Crystal; Symmetry; System; Functional; Result; expt.
PbK2O3; Cmc2_1; -; r2SCAN; "maximum electromechanical coupling coefficient k_t² 3.6 %; piezoelectric charge coefficient d33 along the direction of its maximum 16.4 pC/N; maximum longitudinal piezoelectric stress coefficient 0.43 C m⁻²; maximum effective transverse piezoelectric coefficient e31,f 0.62 C m⁻²; maximum piezoelectric voltage constant g33 197.5 mV m/N; maximum energy harvesting figure of merit e31,f²/ε 4.2 GPa"; -
Rb2MoO3(SeO3); R3m; -; r2SCAN; average volume per atom 16.0 Å^3/atom; Rb2MoO3(SeO3) (Pnma): volume 17.39 Å³/atom (diffraction)
Ti2BiNaO6; P1; -; r2SCAN; heat of formation -2.64 eV/atom; -
ZnCuTlS2; I-4m2; -; r2SCAN+rVV10; average volume per atom 19.7 Å^3/atom; -
Cd3MgCa2; P6_3/mmc; wavelength: 300, thickness: 10; PBEsol; "minimum principal-axis plasma energy ħω_p,min 4.51 eV; optical reflectance for 300 nm light 51 %; −ε′/ε″ (300 nm) 0.63; L* 91; a* -5; colour coordinate b* 17"; -
Ge2Sb2Te5; P3m1; -; r2SCAN+D4; magnetic moment per atom 0.00 μB/atom; -
InPd2Na; I4/mmm; -; r2SCAN; "spectral width of the hyperbolic region 0.00 eV; CIELAB chroma 8; L* 81; a* 3; colour coordinate b* 7; minimum principal-axis plasma energy ħω_p,min 5.56 eV"; -
Cd2MgLi3As3; I-4m2; -; r2SCAN+rVV10; average volume per atom 20.0 Å^3/atom; -
SnRh2Sc; Fm-3m; -; PBEsol, harmonic; "minimum PBEsol ω_opt at Γ (< 0 if imaginary) 127 cm⁻¹; highest Γ-point phonon frequency without LO-TO splitting (PBEsol) 240 cm⁻¹; min ωph(q) over cell-doubling q (PBEsol, < 0 if imaginary) 90 cm⁻¹; PBEsol frequency of the most unstable phonon mode (negative, or 0 if no mode is unstable) 0 cm⁻¹; maximum phonon frequency (PBEsol) 266 cm⁻¹; mean vibrational frequency calculated with the PBEsol functional 157 cm⁻¹"; -
NaAgPdCl6; P312; -; r2SCAN, averaged at 300 K; direction-averaged hole mass 0.994 m₀; -
Sb3O4Cl; P2/c; -; HSE06; calculated min. direct gap 4.03 eV; -
antiperovskite Sr3SnO; Pm-3m; -; r2SCAN; "shear modulus G 40 GPa; Young's modulus 95 GPa"; -
AlCsSiS4; C2; -; r2SCAN+rVV10; "lowest zone-centre optical mode frequency 33 cm⁻¹; maximum phonon frequency ω_max at Γ (with NAC) 590 cm⁻¹; average polar-mode frequency ⟨ω⟩ 52 cm⁻¹"; -
SnAuBaLiAs; P4/nmm; -; phonons alone in PBEsol, at 300 K; electron mean free path at room temperature 7.4 nm; -
Ta4K4Si3O18; P-43m; -; DD-r2SCANH with spin-orbit coupling; calculated E_gap 6.63 eV; -
Li2NaBN2; I4/mmm; -; a calculation of effective masses (r2SCAN on HSE06's structure, without spin-orbit coupling); "lowest hole effective mass in any crystal direction 0.70 m₀; largest principal effective mass of holes 1.84 m₀; VB1–VB2 splitting at the VBM 0.00 eV; smallest r2SCAN-calculated vertical energy difference between the electron band and the next band near the CB edge 2.58 eV; smallest separation ΔE_min to the next band for near-edge hole states 0.00 eV"; -